Computed values

## In4Sb3Te (space group P-43m)
PBEsol, quasi-harmonic to first order results
average linear thermal expansion coefficient at room temperature (PBEsol): 1.5 ppm/K
DFT-PBEsol average linear TEC in the range 300–1000 K: 1.7 ppm/K
PBEsol Grüneisen parameter γ at room temperature: 0.15
PBEsol thermal pressure coefficient at room temperature: 0.17 MPa/K

## potassium tetracyanothallate(III) (space group I4_1/a)
r²SCAN results
net spin moment: 0.00 μB/atom

## PbBiScSe4 (space group P2/m)
HSE06 results
calculated direct gap Eg^dir: 1.16 eV

## Tl2CaF4 (space group I4/mmm)
r²SCAN results
average volume per atom: 19.1 Å³ per atom

## potassium tetracyanopalladate(II) (space group P2_1/c)
HSE06 results
average volume per atom: 21.3 Å³ per atom
expt.: volume = 20.44 Å³/atom (diffraction)

## Ni11P5 (space group P1)
r2SCAN, from the Fermi surface results
average plasma frequency ωp: 2.57 eV

## PtAuGa4 (space group P4/mmm)
r2SCAN, for the best-conducting or the mean polarisation results
lowest plasmon energy ħω_p (highest-conductivity or averaged polarization): 14.90 eV

## Ti2Be2Si (space group Fdd2)
a learned potential, on a structure that the potential relaxed and DFT didn't results
V_MLIP (MLIP-relaxed geometry, not DFT-relaxed): 12.36 Å³ per atom
energy of formation ΔEf from a machine-learned interatomic potential at the geometry optimized with that potential rather than DFT: -0.375 eV atom⁻¹
MLIP energy above competing phases (MLIP-relaxed structure, no DFT relaxation): 99 meV per atom

## BiGaO3 (space group P4mm)
r²SCAN results
ΔHf: -1.66 eV atom⁻¹

## Ba2NiSi3 (space group P-62m)
r²SCAN results
electrical resistivity at 300 K: 53.4 micro-ohm cm

## AgCaBr3 (space group R3c), temperature: 300
PET-OMAD, anharmonic (SCPH) (on a structure that the potential relaxed and DFT didn't) results
static frequency of the softest supercell mode at room temperature from SCPH with an MLIP: 17 cm-1
static frequency of the softest cell-doubling mode at room temperature (SCPH, machine-learned potential): 24 cm-1
static-limit frequency of the softest q = 0 optical phonon (if polar) at room temperature from SCPH with a machine-learned force field: 37 cm-1
σ^A(300 K) from SCPH using an ML potential: 0.41
F_vib(300 K, SCPH, MLIP): -70.0 meV per atom
lowest temperature of dynamical stability from SCPH with an MLIP: 0.0 K

## SiP3OF2 (space group P1)
r2SCAN+rVV10 results
net spin moment: 0.00 μB/atom

## 1T-NbSe2 (space group P-3m1)
r2SCAN+rVV10 results
hyperbolic bandwidth: 0.02 eV
CIELAB chroma C*ab: 15
L*: 63
CIELAB red–green component: 10
colour coordinate b*: 12
minimum principal-axis plasma energy ħω_p,min: 2.45 eV

## TmPtGa (space group Pnma)
r²SCAN results
remark: 4f moments left out
net spin moment: 0.00 μB/atom

## HgSb2 (space group P-3m1)
GGA-PBEsol results
Allen–Dynes logarithmic average frequency: 6.8 meV
clean-limit London penetration depth: 41 nm
coherence length ξ of the defect-free superconductor: 439 nm
superconducting gap anisotropy on the Fermi surface: 46 %
electron–phonon coupling constant times mean square phonon energy: 61 meV²

## barite-type cesium perchlorate
r²SCAN results
ΔHf: -0.75 eV atom⁻¹
expt.: formation enthalpy = -443.1 kJ/mol, or -0.7654 eV/atom (298.15 K, evaluated thermochemical table)

## TcP3 (space group Pnma)
r²SCAN results
mean κ_lat at room temperature with no phonon–isotope scattering (r2SCAN phonon BTE): 27.91 W/m·K
relative weight of four-phonon processes in the scattering of heat-conducting phonons at room temperature (r2SCAN Boltzmann transport): 2 %

## vanadium dioxyfluoride (space group P2_1/m)
r2SCAN+rVV10 results
ρ_calc: 3.60 g/cc
E_coh: 5.54 eV atom⁻¹

## In2Te2ICl (space group Pm)
r2SCAN+rVV10 results
ρ_calc: 4.94 g/cc
energy relative to the most stable decomposition products: 35 meV per atom
E_coh: 2.85 eV atom⁻¹

## SrNiSb (space group P-6m2)
r2SCAN+rVV10 results
calculated band gap: 0.00 eV

## spinel Y2MgSe4
r2SCAN+rVV10 results
ΔHf: -1.98 eV atom⁻¹

## Ba15Be4O12Te7 (space group R-3m)
r²SCAN results
average volume per atom: 28.8 Å³ per atom

## BaCaTi2O6 (space group R3)
r²SCAN results
remark: without LO-TO splitting
highest phonon wavenumber at q = 0 (without LO–TO splitting): 806 cm-1

## CdTeO4 (space group P2/c)
HSE06 results
net spin moment: 0.00 μB/atom